DFT results

According to DFT (PBEsol), Al<sub>3</sub>Cu<sub>2</sub>Ag<sub>2</sub> (I4mm, #107) ((001) biaxial strain, ε<sub>∥</sub> = +1%, ε<sub>⊥</sub> = 0) has a DOS within ~0.2 eV of E<sub>F</sub> of 0.235 states/eV per atom, an E<sub>strained</sub> − E<sub>unstrained</sub> of 1.936 meV atom⁻¹ and a ⟨σ<sub>∥</sub>⟩ (tension positive) of 2.227 GPa. According to DFT (PBEsol), MoWCd<sub>2</sub>O<sub>8</sub> (P2, #3) (-1.2% [001] uniaxial strain) (remark: doubtful) has a hole eff. mass (directional harmonic avg.) of 1.011 mₑ. According to DFT (PBEsol), TiZrSnBaO<sub>6</sub> (F-43m, #216) has a density ρ of 6.167 g/cc, an average nearest-neighbour interatomic distance of 2.155 Å, a lattice constant a of 8.087 Å and an average distance from the Sn site to its 12 nearest neighbors of 2.860 Å. At the r2SCAN meta-GGA level, rock-salt ScN (Fm-3m) shows an atomic volume of 11.4 Å^3/atom. Experiment gives it a volume of 11.46 Å³/atom (diffraction). At the r2SCAN meta-GGA level, alpha-Ti (+0.5% biaxial strain parallel to (0001)) shows an atomic volume of 17.4 Å^3/atom. Experimentally, unstrained Ti (P63/mmc) has a volume of 17.66 Å³/atom (diffraction). According to MACE-MPA-0+D3(BJ) (machine-learned potential), Ga2Al2GeO8 (C2/m) (-2.4% uniaxial strain along [001]) has an E<sub>strained</sub> − E<sub>unstrained</sub> of 4.357 meV atom⁻¹ and a tension-positive uniaxial stress of -5.414 GPa. According to DFT (PBEsol), CrWO<sub>6</sub> (P4cc, #103) (at p = 2.5 GPa) (remark: doubtful) has an atomic volume of 12.0 Å^3/atom. According to DFT (PBE), ordered ZnS<sub>0.5</sub>Se<sub>0.5</sub> (P3m1, #156) has a conduction-band effective mass of 0.14 mₑ. According to MACE-MPA-0+D3(BJ) (machine-learned potential), ordered Ge<sub>0.25</sub>Si<sub>0.75</sub>O<sub>2</sub> (C2/m, #12) has an atomic volume of 8.3 Å^3/atom. According to HSE06 hybrid DFT, FeNaO<sub>2</sub> (P4<sub>1</sub>2<sub>1</sub>2, #92) (initial structure: P41212) (remark: not the ground state) has a calculated electronic band gap of 3.04 eV. According to PET-OMat-S (machine-learned potential), Ni<sub>2</sub>Pt<sub>4</sub>Ge<sub>2</sub>Si (Amm2, #38) (-2% biaxial strain parallel to (001)) has an atomic volume of 14.2 Å^3/atom. According to DFT (PBE), LiAuCsCl<sub>3</sub> (Ama2, #40) (remark: without LO-TO splitting) has a highest phonon wavenumber at q = 0 (without LO–TO splitting) of 438 1/cm.